Calculated properties

- Ga5AlP6 in Cm: PET-OMAD-S (machine-learned potential) average volume per atom 20.2 Å³ per atom
- Pd2Co3 in I4/mmm: PBE average volume per atom 12.8 Å³ per atom
- ordered Zr0.5Ti0.5Se2 in I-4m2, +4.5% biaxial strain in the (001) plane: GFN1-xTB (tight binding) average volume per atom 24.6 Å³ per atom [experimental value: unstrained Zr0.5Ti0.5Se2 (P2/m): volume = 23.13 Å³/atom (diffraction)]
- Nb2W2Se7Te in Cm, +1.5% biaxial strain in the (100) plane: PBE+D3(BJ) average volume per atom 21.5 Å³ per atom